Simulation summary

- tetragonal CuSrO$_2$, (001)-plane biaxial strain: -0.8%: hybrid DFT (HSE06) lowest ω$_{opt}$(Γ) (< 0 if imaginary) 153.6 cm⁻¹
- Hf6TeSe3 (space group Amm2), +1% biaxial strain in the (001) plane: r²SCAN+D3(BJ) (remark: without LO-TO splitting) highest-frequency Γ mode without LO–TO splitting 202 cm⁻¹
- NaICl$_2$ (space group C2/c), under biaxial strain of +2% in the (001) plane, other dimensions fixed: DFT-PBEsol strain energy per atom 2.225 meV per atom, average in-plane stress (σ$_{xx}$ + σ$_{yy}$)/2 (tensile > 0) 0.562 GPa
- ZnPdLaCa (space group Amm2): DFT-PBEsol bulk modulus 52 GPa
- Cd4ZnTe5 (space group I-4m2): PET-OMat-S+D3(BJ) (machine-learned potential) heat of formation -0.35 eV per atom
- ordered Sn$_{0.25}$Ge$_{0.75}$S$_{0.5}$Se$_{0.5}$ (space group R3m): DFT (LDA) bulk modulus 53 GPa
- Hg$_2$Cd$_4$Se$_4$TeS (space group Cm): DFT-PBEsol bulk modulus 50 GPa
- Hf$_4$AsN$_2$S (space group P-6m2): PET-OMat-S (machine-learned potential) G$_{VRH}$ 104.6 GPa, Young's modulus E in the Hill approximation 261.5 GPa, single-crystal elastic constant C11 279.3 GPa, single-crystal elastic constant C12 105.4 GPa, single-crystal elastic constant C13 120.3 GPa, single-crystal elastic constant C33 325.4 GPa
- Cu$_4$Si (space group I4/m), uniaxial [001] strain of +0.75%: DFT-PBEsol electronic DOS in a window of about ±0.2 eV centered on the Fermi energy 0.261 states/eV per atom, strain energy per atom 0.263 meV per atom, uniaxial stress (tension positive) 0.885 GPa
- ZrIrPtNi (space group Pmmm): DFT (LDA) heat of formation -0.78 eV per atom
- ZrInSn (space group Cmcm): SevenNet-0 (machine-learned potential) bulk modulus 75 GPa
- C15 Co$_2$Ti (space group Fd-3m): PET-OMat-S (machine-learned potential) volume 12.2 Å³ per atom; vs experiment: volume = 12.55 Å³/atom (diffraction)
- BiAu$_3$Te$_4$ (space group C2/m), constrained to the Ag$_3$BiTe$_4$ lattice: DFT (r2SCAN) (remark: without LO-TO splitting) highest-frequency Γ mode without LO–TO splitting 164 cm⁻¹
- ordered MgGe$_{0.5}$Sn$_{0.5}$ (space group I4/mmm): DFT-PBEsol (remark: without LO-TO splitting) highest-frequency Γ mode without LO–TO splitting 219 cm⁻¹
- BiCdMgK$_3$O$_6$ (space group C2): DFT-PBEsol lowest ω$_{opt}$(Γ) (< 0 if imaginary) 92.88 cm⁻¹
- Ga$_2$PdPtTi$_2$ (space group P-6m2), under 12 GPa pressure: DFT-PBEsol lowest ω$_{opt}$(Γ) (< 0 if imaginary) 67.12 cm⁻¹
- ScMgNO (space group P4/mmm), under 5 GPa pressure: DFT (r2SCAN) volume 10.3 Å³ per atom
- ordered InP$_{0.8}$As$_{0.2}$ (space group I-4m2): GFN1-xTB (tight binding) volume 26.9 Å³ per atom
- Rh5Pd (space group P4/mmm): hybrid DFT (HSE06) calculated band gap 0.00 eV
- Ni$_2$BaP$_2$ (space group I4/mmm), under 1.5 GPa pressure: DFT (r2SCAN) volume strain ε$_V$ -1.752 %
- Al$_6$OsFe$_2$Ti$_2$Hf (space group Cm): HISS calculated band gap 0.84 eV
- Fe$_2$LaSi (space group R-3m): MACE-MPA-0 (machine-learned potential) G$_{VRH}$ 36.41 GPa, Young's modulus E in the Hill approximation 95.42 GPa, single-crystal elastic constant C11 219.4 GPa, single-crystal elastic constant C12 94.42 GPa, single-crystal elastic constant C13 30.22 GPa, single-crystal elastic constant C33 96.62 GPa
- In$_3$Co$_2$Ti$_3$ (space group P-62m): BLYP (remark: doubtful: it includes the strain energy of another functional's geometry) heat of formation -0.13 eV per atom
- BeMg$_3$H$_4$F$_4$ (space group C2): r²SCAN0 calculated band gap 7.74 eV
- Zr$_2$Lu$_3$Sc (space group P-62m): SevenNet-l3i5 (machine-learned potential) (remark: without LO-TO splitting) highest-frequency Γ mode without LO–TO splitting 106 cm⁻¹
- TaRhSn (space group F-43m): SCAN calculated minimum direct band gap 1.760 eV
- HgNa$_3$F$_6$ (space group R3), under 12 GPa pressure: BLYP volume 12.4 Å³ per atom
- SrTiBr6 (space group R-3m): DFT (r2SCAN) ε$_s$ 6.0
- PtZr$_6$Sb$_2$ (space group P-62m), (11-20)-plane biaxial strain: +2.4%: DFT (r2SCAN) volume 22.6 Å³ per atom
- Sn$_2$MoHfS$_8$ (space group C2/m): DFT (r2SCAN) volume 23.1 Å³ per atom
- PtCuTiMg (space group F-43m): DFT (r2SCAN) crystal density 9.150 g cm⁻³, mean nearest-neighbour distance 2.691 Å, unit-cell edge length a 6.216 Å, mean bond length between the Cu site and its 12 nearest neighbours 2.830 Å
- WTiGe$_2$Si$_2$ (space group C2): LDA (VWN) electronic DOS in a window of about ±0.2 eV centered on the Fermi energy 0.358 states/eV per atom